Computed values

Q: What does r²SCAN give for Ag₂MgO₄Si (I4̄)?
A: The conduction-band effective mass is 0.39 mₑ.

Task: estimate the PBEsol result for N₂ZnZr (I4₁/amd).
Answer: conduction-band effective mass 0.39 mₑ

Task: estimate the HSE06 result for GeLiNaO₆Te (R3) (-1% (0001) biaxial strain).
Answer: conduction-band effective mass 0.48 mₑ

Task: estimate the HSE06+D3(BJ) result for C₁₀H₈Cl₂F₂N₂Pt (P1̄) (under an applied pressure of 0.5 GPa).
Answer: conduction-band effective mass 2.27 mₑ

Q: What does HSE06 give for a sheet of Sn4Se3Te (+2.25% biaxial strain in its plane)?
A: The conduction-band effective mass is 0.18 mₑ.

Task: estimate the HSE06+D3(BJ) result for C₈H₂₂N₂O₂₀ (P1̄) (under an applied pressure of 3 GPa) (remark: doubtful).
Answer: conduction-band effective mass 6.26 mₑ

Q: What does r²SCAN give for Al₂InN₆Sc₃ (Amm2) (remark: doubtful)?
A: The conduction-band effective mass is 0.37 mₑ.

Q: What does WC give for rhombohedral KNbO₃ (R3m) (-3% (112̄0) biaxial strain)?
A: The conduction-band effective mass is 0.40 mₑ.

Task: estimate the HSE06 result for Al₆Ba₄O₁₂Te (I4̄3m).
Answer: conduction-band effective mass 0.38 mₑ

Task: estimate the rev-vdW-DF2 result for CO2 (R-3c).
Answer: conduction-band effective mass 0.72 mₑ

Q: What does LDA give for Bi₂CN₂O₂ (P6₃/mmc) (remark: doubtful)?
A: The conduction-band effective mass is 0.67 mₑ.

Task: estimate the LDA result for C₁₀H₆Se₂ (P1̄) (under an applied pressure of 1.5 GPa).
Answer: conduction-band effective mass 1.23 mₑ

Q: What does r²SCAN give for Be2Cd3Se2Te3 (R3m)?
A: The conduction-band effective mass is 0.15 mₑ.

Task: estimate the r²SCAN result for LaY3Ge2Mo2O16 (C2) (-1.5% biaxial strain in the (010) plane) (remark: doubtful).
Answer: conduction-band effective mass 2.23 mₑ

Q: What does SCAN+rVV10 give for Hg₂Se₇Zn₅ (I4̄m2)?
A: The conduction-band effective mass is 0.07 mₑ.

Task: estimate the r²SCAN result for zinc blende TeZn (+1.2% [110]/[001] shear strain).
Answer: conduction-band effective mass 0.11 mₑ
When unstrained TeZn (F-43m) is measured, the electron mass is 0.13 m_e.

Task: estimate the MS2 result for FK₃O₄Se (P4̄3m).
Answer: conduction-band effective mass 0.59 mₑ

Task: estimate the r²SCAN result for Hf2ZrNi4As4 (I-42m) (on the lattice of Hf2ZrNi4Sb4) (remark: doubtful).
Answer: conduction-band effective mass 0.54 mₑ

Task: estimate the mBEEF result for Hg₂InLiS₂Se₂ (P4̄) (+2% (001) biaxial strain).
Answer: conduction-band effective mass 0.15 mₑ

Task: estimate the r²SCAN result for CoLa₂O₁₂PbSrTe₂ (R3) (cell parameters taken from BaSrLa₂CoTe₂O₁₂).
Answer: conduction-band effective mass 4.30 mₑ

Q: What does TASK give for C₆H₁₆Al₂Cl₄N₂ (P1̄)?
A: The conduction-band effective mass is 0.95 mₑ.

Task: estimate the PBEsol result for ordered Si₀.₅Sn₀.₅ (P3m1) (biaxially strained by -2.25% in the (0001) plane, cell otherwise fixed).
Answer: conduction-band effective mass 0.26 mₑ

Q: What does LDA give for Na2H16SO12 (P-1) (+0.75% biaxial strain in the (001) plane)?
A: The conduction-band effective mass is 0.52 mₑ.

Q: What does HSE06+D3 give for C₉H₁₀As₂ (P2₁) (remark: doubtful)?
A: The conduction-band effective mass is 3.02 mₑ.

Task: estimate the PBEsol result for CdS (R3m) (+3% strain along the [11̄00] axis, no transverse cell relaxation).
Answer: conduction-band effective mass 0.11 mₑ
In the lab, unstrained CdS (P63mc) shows an electron mass of 0.2 m_e (0 K).

Q: What does rMS-RPBEl give for C₆H₈Al₂O₄ (P1̄) (uniaxially strained by +1% along [001])?
A: The conduction-band effective mass is 0.85 mₑ.

Q: What does LDA give for Br₂Cl₄K₂Mn (I4/mmm) (uniaxially strained by -1.2% along [001])?
A: The conduction-band effective mass is 0.62 mₑ.

Task: estimate the OFR2 result for Sc₂Se₄Sn (R3̄m).
Answer: conduction-band effective mass 1.09 mₑ

Q: What does r²SCAN give for Cd₅Mg₂STe₆ (Cm) (uniaxially strained by -2% along [010])?
A: The conduction-band effective mass is 0.14 mₑ.

Task: estimate the PBEsol+D3(BJ) result for AgHS (Pmc2₁).
Answer: conduction-band effective mass 0.33 mₑ

Q: What does r²SCAN give for NbO₆VZn (Cm) (remark: doubtful)?
A: The conduction-band effective mass is 2.42 mₑ.

Task: estimate the LDA result for C₆H₄F₈N₂O₆ (P1̄) (under an applied pressure of 2 GPa) (remark: doubtful).
Answer: conduction-band effective mass 6.06 mₑ